Computed values

Task: estimate the vdW-DF2 result for AuBiO2 in P4mm.
Answer: D(EF) 0.133 states/eV per atom

Task: estimate the DFT-PBEsol result for BaNbSb2 in I4/mmm (using the BaWSb2 cell parameters) (remark: doubtful).
Answer: average DOS within approximately ±0.2 eV of the Fermi level 0.563 states/eV per atom

Q: What does DFT-PBEsol give for HgGa2S4 in Ama2 (biaxial ε∥ = +2.4%, (001) plane)?
A: The strain energy is 3.078 meV per atom and the half-trace of the in-plane stress tensor (compression negative) is 0.953 GPa.

Task: estimate the MACE-MPA-0 (machine-learned potential) result for NaBiZr2O6 in Fm-3m.
Answer: Hill-averaged shear modulus GH 62.17 GPa, isotropic Young's modulus in the Voigt–Reuss–Hill (VRH) scheme 165.4 GPa, elastic constant C11 307.3 GPa, elastic constant C12 89.47 GPa, elastic constant C44 41.92 GPa and Poisson's ratio (Voigt–Reuss–Hill average) 0.330

Q: What does DFT-r2SCAN give for L12 PtNi3 in Pm-3m?
A: The ΔEf is -0.09 eV per atom.

Task: estimate the rigid-ion Morse (force field) result for ordered Ba0.5Sr0.5TiO3 in Fm-3m (+3% (111) biaxial strain, out-of-plane dimension fixed).
Answer: strain energy 26.74 meV per atom and half-trace of the in-plane stress tensor (compression negative) 10.67 GPa

Task: estimate the DFT-PBEsol result for Sr2MgWO6 in P4/mbm.
Answer: ΔE relative to the I4/m configuration 182.5 meV per atom

Q: What does PBE+D3(BJ) give for CuPt-ordered Ga2PAs in R3m?
A: The computed direct band gap is 0.716 eV.
Measurements on GaP0.5As0.5 (alloy, F-43m) find a smallest direct gap of 2.04 eV (polycrystal, 1e+17 carriers per cm³, 300 K, electroreflectance).

Q: What does rigid-ion Morse (force field) give for Mn2ZrTiO6 in R3?
A: The bulk elastic modulus is 139 GPa.

Task: estimate the DFT-PBEsol result for La3Al3N2O6 in Cm (+2.4% uniaxial strain along [001], other dimensions held).
Answer: me* 0.45 m₀

Q: What does DFT-PBE give for CoNi4Si10 in I4/mmm (biaxial ε∥ = +2%, (001) plane)?
A: The V/N is 13.4 Å³/atom.

Q: What does DFT-PBEsol give for TaMoGeSi3 in Amm2?
A: The V/N is 14.2 Å³/atom.

Q: What does LDA (VWN) give for CuS2 in Cmcm (at 20 GPa)?
A: The average DOS within approximately ±0.2 eV of the Fermi level is 0.401 states/eV per atom.

Task: estimate the DFT (LDA) result for HfO2 in P42/nmc (at 3 GPa).
Answer: a 3.515 Å, c-axis lattice parameter 5.044 Å, ρ 11.22 g/cm³, average nearest-neighbor distance 2.050 Å, shortest center-to-vertex distance in the O coordination polyhedron 2.050 Å and longest O–neighbour distance in the first coordination sphere 2.522 Å
When HfO2 (phase not stated) at ambient pressure is measured, the density is 10.2 g/cm³.

Task: estimate the PBE0 result for LuAlO3 in R-3c.
Answer: computed direct band gap 7.715 eV

Task: estimate the DFT-PBEsol result for GaSb in P4/mmm (at 1.5 GPa) (remark: without LO-TO splitting).
Answer: top zone-centre optical mode 114 cm^-1
Experimentally, GaSb (zinc blende, F-43m) at ambient pressure has a highest zone-centre phonon of 225.6 cm⁻¹ (Raman scattering).